First-principles data

Cu12MgAl3S15Cl (space group R3m) by r2SCAN -> shear modulus 22 GPa, E-modulus 61 GPa
tungsten trioxide (WO3) (space group C2) by r2SCAN -> atomic volume 14.2 Å³ per atom; vs observed: WO3 (P21/c): volume = 13.24 Å³/atom (diffraction)
W2Tc5Ge2 (space group I4mm) by r2SCAN -> bulk modulus K 272 GPa
Th3RuAsO5(203) surface (space group P4/nmm) by r2SCAN -> surface energy per unit area 1.24 J/m2
BeAlTiO3(BO3) (space group R3), temperature: 300 by r2SCAN+U -> phonon thermal conductivity in the c direction at 300 K from the BTE with r2SCAN+U force constants 13.79 W/(m·K)
BiAlTe (space group Pnma), (101) surface by r2SCAN+rVV10 -> surface energy per unit area 0.52 J/m2
PtSn3Se4S4 (space group R-3m) by HSE06 -> calculated VBM–CBM gap 0.78 eV
ZnInAlAs2Se (space group Cm), temperature: 300 by Boltzmann equation in r2SCAN -> average κL (r2SCAN, 300 K) 10.8 W/(m·K), lattice thermal conductivity along the least conductive direction at 300 K (BTE, r2SCAN) 9.04 W/(m·K), ratio of maximum to minimum directional lattice thermal conductivity at 300 K from the Boltzmann transport equation with the r2SCAN functional 1.31, r2SCAN BTE mode-averaged phonon linewidth normalized by frequency at 300 K 0.97 %, ratio of coherence conductivity κc to total lattice thermal conductivity κL at 300 K (BTE with the r2SCAN functional) 0.53 %
Mn2Fe3Al3 (space group C2/m) by r2SCAN -> magnetic moment per atom 1.54 μ_B/atom
YNbN2 (space group R-3m) by r2SCAN -> atomic volume 12.3 Å³ per atom
CaMg(O2)2(001) surface (space group P2_1/c) by r2SCAN+rVV10 -> surface energy per unit area 0.89 J/m2
Cs4MgBi2 (space group P2_1/c) by HSE06 with spin-orbit coupling -> offset of the lowest direct bandgap above the fundamental bandgap (HSE06 hybrid functional with spin–orbit interaction) 0.00 eV, SOC-induced band gap narrowing (HSE06) 0.33 eV
CdZrTe2I2 (space group P-3m1) by r2SCAN+D4 -> bulk modulus K 21 GPa
Al5BO5 (space group R3) by r2SCAN -> shear modulus 56 GPa, E-modulus 139 GPa
Hf2TiTe2 (space group I4/mmm) by r2SCAN+D4 -> bulk modulus K 47 GPa
YRhB2O6 (space group C2/c) by r2SCAN -> bulk modulus K 219 GPa